1. TaSiAs (space group P4/nmm): DFT-PBEsol volume 16 Å³ per atom [experiment: volume 16.03 Å³/atom (diffraction)]